crystal, space group, theory, enthalpy of formation [eV atom⁻¹], observed
black orthorhombic CsI3Pb, -, r2SCAN+D3, -1.18, formation enthalpy -538.9 kJ/mol (solution calorimetry in DMSO)
H3O6RbSe2, P212121, vdW-DF-cx, -1.08, -
monoclinic Li2O3Zr, -, r2SCAN meta-GGA, -2.96, formation enthalpy -3.0355 eV/atom (298 K)
CdCuO6Se2, P21/c, PBE+D3, -0.84, -
rutile F2Mg, P42/mnm, GGA-PBE, -3.52, "formation enthalpy -1124 kJ/mol (298 K, experimental value from the JANAF tables)"
B1 SeSr, -, MS2, -2.18, formation enthalpy -385.8 kJ/mol (298 K)
α-SnSe, Pnma, GGA-PBEsol, -0.43, formation enthalpy -89.96 kJ/mol
tetragonal ADA (AsH6NO4), -, r2SCAN meta-GGA, -0.93, formation enthalpy -1052 kJ/mol (298 K)
Re4Si7, Cm, r2SCAN meta-GGA, -0.42, -
Cs2HgSe2, Pbam, HSE06 hybrid DFT, -1.00, -
AlB2-type B2Y, -, rev-vdW-DF2, -0.63, -
C15 Al2Ce, -, HSE06 hybrid DFT, -0.62, formation enthalpy -175.73 kJ/mol (298 K)
cubic perovskite Cl3CsSn, -, BEEF-vdW, -1.63, -
A15 SnV3, -, optB86b-vdW, -0.08, "formation enthalpy -66.9 kJ/mol (cubic, 298 K)"
C14 HfMn2, -, GGA-PBE, -0.24, "formation enthalpy -60.9 kJ/mol (powder, high-temperature direct synthesis calorimetry)"
CsTmZnTe3, Cmcm, optB88-vdW, -1.14, -
rock-salt YSb, Fm-3m, HSE06+D3, -1.44, "formation enthalpy -53 kcal/mol, or -1.15 eV/atom (NaCl type)"
β-O2Pb, P42/mnm, HSE06+D3, -0.81, "formation enthalpy -277.4 kJ/mol (tetragonal, 298 K)"
alpha-As2Te3, C2/m, rVV10, 0.00, formation enthalpy -9 kcal/mol (298 K)
AgVO2(IO3)2, Pccn, SCAN, -0.97, -
layered perovskite O4Sr2Ti, -, PBE+D3, -3.15, "formation enthalpy -3.3874 eV/atom (tetragonal, 298 K)"
magnesiochromite (Cr2MgO4), -, vdW-DF3-opt2, -2.40, "formation enthalpy -1771.1 kJ/mol (spinel, 298 K)"
orthorhombic GeRh, -, BLYP, -0.43, formation enthalpy -110 kJ/mol (by direct synthesis calorimetry)
beta-Ga2Se3, Cc, GGA-PBEsol, -0.56, Ga2Se3 (phase not stated): formation enthalpy -0.8416 eV/atom